Calculated properties

Compound  Space group  Case  Functional  Remark  Result  experiment
NaBiRu2O6  P4/mmm  -  DFT-r2SCAN  -  electronic density of states near the Fermi level (within about 0.2 eV) 0.469 states/eV per atom  -
HfZrSi2O8  I-4  +2% uniaxial strain along [001]  DFT-PBEsol  -  average transverse strain -0.463 %  -
MnAu2  I4/mmm  -  DFT-PBEsol  -  a-axis lattice constant 3.345 Å; crystal density 15.32 g/cm³; mean nearest-neighbour (NN) spacing 2.746 Å; d_min(Mn–first shell) 2.746 Å  a = 3.363 Å (293 K, X-ray diffraction), density 15.33 g/cm³ (body-centred tetragonal, powder, Debye-Scherrer X-ray diffraction)
tetragonal tungsten disilicide  -  -3.6% uniaxial strain along [001], other dimensions held  PET-MAD-S 1.6 (machine-learned potential)  -  E_strained − E_unstrained 29.49 meV per atom; uniaxial stress (tension positive) -20.74 GPa  -
Ag2ScAlO4  P-3m1  -  DFT-r2SCAN  -  bulk elastic modulus 150 GPa  -
GaLuO3  Imm2  -  DFT-PBEsol  doubtful  formation enthalpy -2.8 eV per atom  -
Sn2Si2CGe3  Amm2  +1.5% uniaxial strain along [010], other dimensions held  GFN1-xTB (tight binding)  -  E_strained − E_unstrained 1.625 meV per atom; uniaxial stress (tension positive) 1.788 GPa  -
fcc titanium  -  -  DFT-PBE  -  mean atomic volume 17 Å3/atom  Ti (P63/mmc): volume 17.66 Å³/atom (diffraction)
anatase hafnium oxide  -  -  DFT-PBEsol  -  crystal density 8.467 g/cm³; mean nearest-neighbour (NN) spacing 2.048 Å; a-axis lattice constant 3.973 Å; c lattice constant 10.46 Å; shortest Hf nearest-neighbor distance 2.048 Å  HfO2 (phase not stated): density 10 g/cm³
Pt3S4  Fd-3m  -  PET-OMat-S (machine-learned potential)  -  mean atomic volume 18 Å3/atom  -
AuSbW2O8  P2  -  DFT (LDA)  -  mean atomic volume 13 Å3/atom  -
CuInSe2  Pmn21  -1% biaxial strain in the (010) plane  DFT-PBE  -  mean atomic volume 25 Å3/atom  unstrained CuInSe2 (I-42d): volume 24.24 Å³/atom (diffraction)
ordered Mg0.5Zn0.5Te  R3m  -  DFT-PBEsol  -  formation enthalpy -0.6 eV per atom  -
SrLuCuS3  Cmcm  -  HSEsol  -  theoretical minimum direct band gap 2.478 eV  -
YAl2 (yttrium dialuminide)  Fd-3m  -  DFT (LDA)  -  Hill-averaged Poisson ratio 0.193; polycrystalline longitudinal sound velocity 6.552 km/s; polycrystalline shear wave velocity 4.040 km/s; ΘD (elastic) 496.4 K  Debye temperature 289 K (MgCu2 type, from Bloch-Grüneisen fit to resistivity, Bloch-Grüneisen resistivity fit)
Li3AsO4 (lithium arsenate)  Pmn2_1  +0.5% biaxial strain in the (001) plane  DFT-PBE  -  CBM effective mass 0.61 m₀  -
Fe3Co  Pm-3m  on the lattice of Fe3Pt  DFT (LDA)  -  electronic density of states near the Fermi level (within about 0.2 eV) 1.411 states/eV per atom; mean magnitude of the group velocity on the Fermi surface 2.395 10⁵ m/s; electron spin polarization in an energy window around EF -66.20 %; maximum site-projected spin moment 2.602 Bohr magnetons  -
SrO2 (strontium peroxide)  I4/mmm  -  MACE-MPA-0 (machine-learned potential)  -  bulk elastic modulus 83 GPa  -
ordered PbZr0.5Ti0.5O3  Pmm2  +4.5% biaxial strain in the (001) plane  DFT-HSE06  doubtful: the cells may differ in a second way, such as a distortion that only some of them made, so their differences needn't come from the stated change  theoretical E_gap 3.4 eV  -
cubic perovskite cesium lead chloride  -  -  RPBE  -  mean atomic volume 40 Å3/atom  volume 35.22 Å³/atom (diffraction)
Co3Cu4  R-3m  +2% biaxial strain in the (0001) plane  MEAM (force field)  -  E_strained − E_unstrained 7.747 meV per atom; mean in-plane stress σ∥ (positive = tensile) 5.094 GPa  -
InWO2  R-3m  -  DFT-PBE  -  electronic density of states near the Fermi level (within about 0.2 eV) 0.442 states/eV per atom  -
FePtPdNi  Pmmm  -1% uniaxial strain along [010]  EAM (force field)  -  mean atomic volume 13 Å3/atom  -
YGaAlN3  Cm  -  MACE-MPA-0 (machine-learned potential)  -  mean atomic volume 13 Å3/atom  -
TaSi5C6  P3m1  -  GFN1-xTB (tight binding)  -  mean atomic volume 12 Å3/atom  -
Ga5AlAs6  P3m1  -  PW91  -  hole effective mass (harmonic mean over directions) 0.104 m₀  -
Nb2TiMoS8  Cm  -  DFT-PBEsol  -  electronic density of states near the Fermi level (within about 0.4 eV) 0.367 states/eV per atom  -
CuGaO2  P-6m2  -  DFT-PBEsol  -  mean atomic volume 11 Å3/atom  CuGaO2 (R-3m): volume 11.32 Å³/atom (diffraction)
A15 Nb3Si  -  at 6 GPa  DFT-PBEsol  -  mean atomic volume 16 Å3/atom  Nb3Si (Pm-3m) at ambient pressure: volume 18.79 Å³/atom (diffraction)
Ta3Mo5  Pmmm  +3% biaxial strain in the (010) plane  DFT-r2SCAN  -  electronic density of states near the Fermi level (within about 0.2 eV) 0.580 states/eV per atom; E_strained − E_unstrained 30.36 meV per atom; mean in-plane stress σ∥ (positive = tensile) 9.531 GPa  -
rock-salt CsF  Fm-3m  +4.5% biaxial strain in the (001) plane  DFT-r2SCAN  -  theoretical minimum direct band gap 5.994 eV  -
Sr3HfTi2O9  P-3m1  +3% biaxial strain in the (0001) plane  MACE-MPA-0 (machine-learned potential)  -  mean atomic volume 13 Å3/atom  -